Experimentally, Pd (Fm-3m) has a volume of 14.75 Å³/atom (diffraction). According to DFT (LDA), fcc palladium has a volume per atom of 14.2 Å3/atom.

According to MACE-MPA-0 (machine-learned potential), Nb2AsP (space group Cc) (-1.6% biaxial strain in the (001) plane) has a volume per atom of 16.2 Å3/atom.

According to rigid-ion Morse (force field), ordered Mg0.5Zn0.5O (space group P3m1) (-0.8% uniaxial strain along [0001]) has a volume per atom of 11.8 Å3/atom.

When InN (P63mc) is measured, the volume is 15.39 Å³/atom (diffraction). According to DFT (LDA), InN (space group F-43m) has a volume per atom of 15.4 Å3/atom.

Experimentally, unstrained FeNi (P4/mmm) has a volume of 11.49 Å³/atom (diffraction). According to DFT-PBE, L10 FeNi (space group P4/mmm) (-2% uniaxial strain along [110]) has a volume per atom of 11.3 Å3/atom.

Experimentally, unstrained Cs2MnTe2 (Ibam) has a volume of 43.20 Å³/atom (diffraction). According to DFT-r2SCAN, Cs2MnTe2 (space group Ibam) (-3% uniaxial strain along [010]) has a volume per atom of 44.1 Å3/atom.

At the DFT (LDA) level, LiFeSi2 (space group Cmcm) shows a volume per atom of 12.6 Å3/atom.

At the DFT-PBEsol level, Y2ScGaN4 (space group R-3m) shows a volume per atom of 12.4 Å3/atom.

Experimentally, Mg2Cu (Fddd) has a volume of 18.22 Å³/atom (diffraction). According to DFT-r2SCAN, Mg2Cu (space group Fddd) has a volume per atom of 17.7 Å3/atom.

At the DFT-PBE level, ordered Cd0.5Zn0.5O (space group P-4m2) shows a volume per atom of 14.2 Å3/atom.

Experimentally, HgTe (F-43m) has a volume of 34.01 Å³/atom (diffraction). According to DFT-PBE, NaCl-type mercury(II) telluride has a volume per atom of 28.9 Å3/atom.

At the PET-OMat-S (machine-learned potential) level, In5AlAs6 (space group Cm) (-1.5% uniaxial strain along [100]) shows a volume per atom of 28.3 Å3/atom.

At the PBE+U level, EuNbF7 (space group P21/m) shows a volume per atom of 13.9 Å3/atom.

According to DFT-PBEsol, ZnSnPSb (space group I212121) has a volume per atom of 26.4 Å3/atom.

According to DFT (LDA), PbCd2S2Se (space group P3m1) has a volume per atom of 27.8 Å3/atom.

At the AM05 level, ordered Ge1.5Si0.5C (space group P3m1) (at 3 GPa) shows a volume per atom of 14.3 Å3/atom.

According to PET-OMAD-S (machine-learned potential), ordered Zr0.75Ti0.25N (space group Pmmm) (-0.8% biaxial strain in the (010) plane) has a volume per atom of 11.1 Å3/atom.

At the DFT-PBE level, Ni3GaSn (space group R-3m) shows a volume per atom of 14.4 Å3/atom.

Experimentally, MgAg (Pm-3m) at ambient pressure has a volume of 18.16 Å³/atom (diffraction). According to PBE+D3, B2 MgAg (space group Pm-3m) (at 4 GPa) has a volume per atom of 17.5 Å3/atom.

When unstrained BaB2ZrO6 (R3c) is measured, the volume is 13.07 Å³/atom (diffraction). According to DFT-PBEsol, BaB2ZrO6 (space group R-3) (-3% biaxial strain in the (0001) plane) has a volume per atom of 12.9 Å3/atom.

According to DFT-PBEsol, In2B2N3P (space group Amm2) has a volume per atom of 12.3 Å3/atom.

At the EAM (force field) level, WMo (space group Ama2) (+0.8% biaxial strain in the (010) plane) shows a volume per atom of 16.7 Å3/atom.

In the lab, unstrained SiC (24-layer polytype, R3m) shows a volume of 10.37 Å³/atom (diffraction). At the Tersoff (force field) level, 4H-carborundum (+3.6% biaxial strain in the (0001) plane) shows a volume per atom of 11.0 Å3/atom.

At the DFT-PBE level, LiSc2Ga2 (space group P4/mbm) shows a volume per atom of 19.5 Å3/atom.

At the DFT-PBEsol level, monoclinic tricadmium tellurate (+1% biaxial strain in the (001) plane) shows a volume per atom of 12.7 Å3/atom.

As measured, CuSe (P63/mmc) has a volume of 19.31 Å³/atom (diffraction). At the vdW-DF-cx level, cupric selenide (CuSe) (space group P4/nmm) shows a volume per atom of 18.7 Å3/atom.

At the rVV10 level, Sn3Si4C3Ge4 (space group R3m) shows a volume per atom of 19.3 Å3/atom.

At the DFT (LDA) level, Cd3Bi2S2Cl8 (space group C2/m) shows a volume per atom of 23.9 Å3/atom.

At the DFT (LDA) level, Hg2AsI (space group R3m) shows a volume per atom of 31.5 Å3/atom.

At the DFT-PBEsol level, NaLiTiMoO6 (space group R3) shows a volume per atom of 10.8 Å3/atom.

In experiments on unstrained Si (Fd-3m), the volume is 20.02 Å³/atom (diffraction). At the modified Tersoff (force field) level, Si (space group C2/m) (+0.8% biaxial strain in the (001) plane) shows a volume per atom of 21.2 Å3/atom.

At the DFT (LDA) level, PbHgSe2 (space group P3m1) shows a volume per atom of 32.0 Å3/atom.